Computed values

Experiment gives CeScSi (I4/mmm) a volume of 24.26 Å³/atom (diffraction). With MACE-MPA-0 (machine-learned potential), we obtain for CeScSi in No. 139 a cell volume per atom of 23.5 A^3/atom.
With HISS, we obtain for HfIrAu in No. 63 a cell volume per atom of 17.6 A^3/atom.
With r2SCAN, we obtain for BaMoPO₆ in No. 163 a cell volume per atom of 13.7 A^3/atom.
Experimentally, K2SiF6 (Fm-3m) has a volume of 14.47 Å³/atom (diffraction). Calculations on cubic potassium hexafluorosilicate with PBEsol yield a cell volume per atom of 14.6 A^3/atom.
Calculations on CsNa2Sb in R3m with SevenNet-0 (machine-learned potential) yield a cell volume per atom of 43.6 A^3/atom.
Calculations on AgTlO₂ in No. 166 with BLYP yield a cell volume per atom of 18.2 A^3/atom.
With SevenNet-l3i5 (machine-learned potential), we obtain for AcCuTeO₆ in No. 149 a cell volume per atom of 13.9 A^3/atom.
Calculations on diphosphorus trisulfide in No. 62 with PET-OMat-S+D3(BJ) (machine-learned potential) yield a cell volume per atom of 19.6 A^3/atom.